Simulation summary

- Mo2RbBr4Cl3 (space group P2/c, no. 13): r2SCAN+rVV10 volume per atom 28 Å^3/atom
- LuN (space group Fm-3m, no. 225): r2SCAN+rVV10 volume per atom 13 Å^3/atom; vs experimental value: volume 13.53 Å³/atom (diffraction)
- OsCa3H6 (space group Cmc21, no. 36): r²SCAN net magnetic moment μ 0.0 μB per atom
- Zn2CaP2 (space group P-3m1, no. 164): r²SCAN volume per atom 19 Å^3/atom; vs experimental value: volume 19.31 Å³/atom (diffraction)
- NbI2 (space group F-43m, no. 216): r2SCAN+rVV10 crystallographic density D_x 6.53 g cm⁻³, formation energy ΔE_cp relative to the most competing phases 108 meV per atom, cohesive energy 3.72 eV per atom
- MnRbCl4 (space group Cm, no. 8): r2SCAN+U volume per atom 30 Å^3/atom
- Fe4TiSc (space group P-3m1, no. 164): PBE volume per atom 13 Å^3/atom
- NiSc12Si7 (space group Imm2, no. 44), treated as non-magnetic: PBE enthalpy of formation -0.7 eV per atom
- InPd5As (space group P4/mmm, no. 123): r²SCAN calculated band gap 0.0 eV
- YCr(BO3)2 (space group R-3): r2SCAN+U enthalpy of formation -3.0 eV per atom
- PdHf2Si (space group Amm2, no. 38): PBE volume per atom 18 Å^3/atom
- Ag2WS4 (space group I-42m): DD-r2SCANH with spin-orbit coupling DD-r2SCANH minimum direct gap minus fundamental gap 0.35 eV
- AgTl2AsS4 (space group I-42m, no. 121), gap: HSE06, wavelength: 589, thickness: 500: r2SCAN+rVV10 with independent particles and HSE06's gap, where absorption reaches 1 per μm E(α = 1 μm⁻¹) 1.96 eV
- CoPO4·H2O (space group C2/c, no. 15), treated as non-magnetic: r2SCAN+U volume per atom 8 Å^3/atom
- Mg2RuB2 (space group P4/mbm): r²SCAN net magnetic moment μ 0.0 μB per atom
- Cu2V2O7 (space group Fdd2): r²SCAN crystallographic density D_x 4.03 g cm⁻³, formation energy ΔE_cp relative to the most competing phases 8 meV per atom, cohesive energy 5.25 eV per atom; vs experimental value: density 3.969 g/cm³ (α, single crystal, measured density)